{"compound": "antiperovskite Sr3PbO", "space_group": "Pm-3m", "system": "+1% biaxial strain in the (110) plane", "method": "PET-OMAD-S (machine-learned potential)", "lowest optical phonon at the zone centre (negative if imaginary) [cm⁻¹]": 66.04}
{"compound": "Ti3RuCN", "space_group": "Imm2", "method": "MACE-MPA-0 (machine-learned potential)", "volume [Å³/atom]": 12.2}
{"compound": "Al2In2N2PAs", "space_group": "Cm", "method": "r2SCAN", "density [g/cm³]": 4.821, "mean distance to the nearest neighbour [Å]": 2.119, "lattice constant a [Å]": 12.47, "lattice constant b [Å]": 3.632, "lattice constant c [Å]": 6.427, "β of the conventional cell [°]": 98.94}
{"compound": "TiRh5", "space_group": "Cmmm", "system": "+2% uniaxial strain along [001]", "method": "PBEsol", "density of states within about 0.2 eV of the Fermi level [states/eV per atom]": 1.088, "energy relative to the unstrained cell [meV/atom]": 4.624, "uniaxial stress, positive in tension [GPa]": 5.356}
{"compound": "Zr2PbO2", "space_group": "I4/mmm", "method": "PBEsol+SOC", "computed band gap [eV]": 0.00}
{"compound": "3R-MoSe2", "space_group": "R3m", "system": "+2.4% biaxial strain in the (0001) plane", "method": "vdW-DF-cx", "computed band gap [eV]": 0.66, "lab value": "MoSe2 (R3m): optical gap = 1.54 eV (nanostructure, 1 layer, photoluminescence)"}
{"compound": "W2AuPd3", "space_group": "Pmm2", "system": "+1.6% uniaxial strain along [001]", "method": "r2SCAN+D3(BJ)+SOC", "volume [Å³/atom]": 15.1}
{"compound": "Cd2Hg2ZnTe5", "space_group": "Cm", "method": "r2SCAN+SOC", "energy of formation [eV/atom]": -0.42}
{"compound": "HfCoNiSi3", "space_group": "R3m", "system": "-1% biaxial strain in the (0001) plane", "method": "PBEsol", "lowest optical phonon at the zone centre (negative if imaginary) [cm⁻¹]": 118.2}
{"compound": "Mg2Y", "space_group": "Fd-3m", "method": "HSE12s", "volume [Å³/atom]": 26.3, "lab value": "Mg2Y (P63/mmc): volume = 25.65 Å³/atom (diffraction)"}
{"compound": "Rb2CaCl2I2", "space_group": "I4/mmm", "system": "at 4.5 GPa", "method": "r2SCAN", "lowest optical phonon at the zone centre (negative if imaginary) [cm⁻¹]": 40.15, "mean electronic relative permittivity": 3.109, "long-wavelength refractive index (mean over directions)": 1.763, "birefringence (extraordinary less ordinary index)": 0.049}
{"compound": "Pb2CdS2Se", "space_group": "P-3m1", "method": "HSE12s", "computed band gap [eV]": 1.14}
{"compound": "TaNbSi2C4", "space_group": "P3m1", "system": "-4.5% biaxial strain in the (10-10) plane, other dimensions held", "method": "r2SCAN+rVV10", "remark": "doubtful", "density of states within about 0.2 eV of the Fermi level [states/eV per atom]": 0.301}
{"compound": "Ba2SiGe", "space_group": "Amm2", "method": "r2SCAN", "volume [Å³/atom]": 32.3}
{"compound": "HfTiSe2Te2", "space_group": "P2/m", "method": "HSE06+D3(BJ)", "density of states within about 0.2 eV of the Fermi level [states/eV per atom]": 0.150, "shear modulus (Hill average) [GPa]": 28.40, "Young's modulus (Hill average) [GPa]": 68.08, "Poisson's ratio (Hill average)": 0.199}
{"compound": "Y2SeS2", "space_group": "C2/m", "method": "r2SCAN", "static permittivity": 15.0}
{"compound": "Co4Zn", "space_group": "I4/m", "system": "at 4 GPa", "method": "r2SCAN", "net moment [μB/atom]": 1.38}
{"compound": "Y3Cu2", "space_group": "Cmmm", "method": "HSE06", "computed band gap [eV]": 0.00}
{"compound": "Ag2WSe4", "space_group": "I-42m", "method": "r2SCAN+rVV10", "remark": "without LO-TO splitting", "top optical phonon [cm-1]": 288}
{"compound": "K2TeSOF4", "space_group": "Cm", "system": "on the lattice of Rb2TeSOF4", "method": "PBEsol", "remark": "without LO-TO splitting", "top optical phonon [cm-1]": 782}
{"compound": "Ta2Co3Cu", "space_group": "R-3m", "method": "HSE12", "density of states within about 0.2 eV of the Fermi level [states/eV per atom]": 0.226}
{"compound": "In2SeS", "space_group": "Cm", "method": "r2SCAN0", "computed smallest direct gap [eV]": 3.006}
{"compound": "InAl4Sb5", "space_group": "Cm", "method": "r2SCAN", "density [g/cm³]": 4.528, "mean distance to the nearest neighbour [Å]": 2.686, "lattice constant a [Å]": 14.65, "lattice constant b [Å]": 4.420, "lattice constant c [Å]": 10.82, "β of the conventional cell [°]": 119.5}
{"compound": "Mo2PtAg", "space_group": "Pmm2", "method": "BEEF-vdW", "volume [Å³/atom]": 16.0}